Calculated properties

Ca2N (space group R-3m) was studied in r²SCAN+SOC, where its mean density of states in a window of roughly ±0.2 eV centred on EF equals 0.261 states/eV per atom and its average electron speed at the Fermi level equals 5.285 10⁵ m/s. Within DFT-PBEsol, wurtzite zinc(II) sulfide (space group P63mc, #186) (biaxially strained by +3% in the (0001) plane, cell otherwise fixed) is found to have a hole eff. mass (directional harmonic avg.) of 0.387 m0, a ΔE vs. the undeformed cell of 17.39 meV/atom and an average in-plane normal stress (+ tensile, − compressive) of 4.926 GPa. Experiment gives unstrained ZnS (P63mc) a hole mass of 0.49 m_e (in the basal plane, top).